First-principles data

crystal; space group; system; functional; remark; result; experiment
SbO2IF8; P21/c, #14; at 4 GPa; HSE06+D3(BJ); -; lowest optical phonon at the zone centre (negative if imaginary) 54.58 cm⁻¹; -
AgAlSe2; P-4m2; +3% biaxial strain in the (001) plane, other dimensions held; HSE; -; theoretical band gap 1.61 eV; unstrained AgAlSe2 (I-42d): band gap 2.55 eV
CuHfSiAs; P4/nmm, #129; -; MACE-MPA-0 (machine-learned potential); -; formation energy -0.54 eV/atom; -
PtNi2Ge4; R-3m; -; LDA; -; volume 14.7 Å³/atom; -
NiIr2Mo3Si3; P3m1, #156; -; r²SCAN; -; bulk modulus 203 GPa; -
In2AsB2P5; I-4m2; -; PET-OMat-S (machine-learned potential); "doubtful: it relaxed to a cell whose proportions differ from the given one's by over 8%; without LO-TO splitting"; highest zone-center phonon frequency 660 cm-1; -
Li2HCl; R-3m; -; WC; without LO-TO splitting; highest zone-center phonon frequency 750 cm-1; -
AgSnSb; P3m1; +0.5% biaxial strain in the (0001) plane; vdW-DF2; -; volume 30.3 Å³/atom; -
Ir2PtCo2Mn3; Fmm2, #42; keeping the Mn3Co2PtNi2 lattice; HSE; doubtful: the cells may be in different spin or electronic states, so their differences needn't come from the stated change; "density of states within about 0.4 eV of the Fermi level 0.393 states/eV per atom; largest spin moment on one atom 3.799 μB"; -
NaCu3Se2; R-3m; on the lattice of NaCu3Te2; r²SCAN; doubtful: the gap is so narrow that the bands may be crossed or inverted; theoretical band gap 0.02 eV; -
Hg3CdSe3Te; Amm2, #38; -; GGA-PBEsol; -; volume 30.2 Å³/atom; -
GaCd2CuS4; I-42m, #121; -; HSE; -; "density 4.553 g/cm³; mean distance to the nearest neighbour 2.369 Å; lattice constant a 5.610 Å; lattice constant c 11.27 Å; mean distance from the Cu site to its 4 nearest neighbours 2.377 Å"; -
GaAlAu2SSe3; P1, #1; -; PET-MAD-S 1.6 (machine-learned potential); -; formation energy -0.57 eV/atom; -
CdBa2Se2F2; P-4m2, #115; -; HSE12; -; theoretical band gap 3.22 eV; -
Au3Ga3Se4Te2; -; sheet; PBEsol+D3(BJ); -; density of states within about 0.2 eV of the Fermi level 0.271 states/eV per atom; -
RbCoO6Br; P312; -; r²SCAN; -; formation energy -0.51 eV/atom; -
CoZr3Si3; C2/m, #12; -; PBEsol+DMFT; -; "largest lasting moment of a d shell in the paramagnet 0.209 μB; largest instantaneous moment of a d shell 1.395 μB; mass enhancement of the quasiparticles 1.168"; -
Au4V; I4/m, #87; spin-parallel state; r²SCAN; -; "density of states within about 0.4 eV of the Fermi level 0.578 states/eV per atom; spin polarisation near the Fermi level 52.09 %; largest spin moment on one atom 2.045 μB"; Au4V (I4/m): ordered moment 1 μB (for V, pulsed-field magnetization)
Zn3CoTi8; P4/mmm, #123; strained +4.5% in shear between [110] and [001]; AM05; -; "density of states within about 0.4 eV of the Fermi level 0.895 states/eV per atom; largest spin moment on one atom 0.003 μB"; -
In2Ga5PSb6; R3m; at 0.5 GPa; PET-OMAD-S (machine-learned potential); -; volume 28.6 Å³/atom; -
chalcopyrite CuBSe2; -; -3% (001) biaxial strain; r²SCAN; -; "onset of strong absorption (10 per μm) 2.700 eV; reflectance at 589 nm 30.35 %; refractive index at 589 nm 3.454; extinction coefficient at 589 nm 0.001; refractive index at 193 nm 2.696; extinction coefficient at 193 nm 1.690"; -
WY6S12; R-3, #148; -2.4% (0001) biaxial strain; TASK; -; theoretical band gap 1.07 eV; -
Hg3SnS4; P-43m, #215; (001) biaxial strain, ε∥ = +2%, ε⊥ = 0; CAM-B3LYP+SOC; -; theoretical smallest direct gap 4.100 eV; -
Mg4PtRh; Cmmm; -; GGA-PBEsol; -; theoretical band gap 0.00 eV; -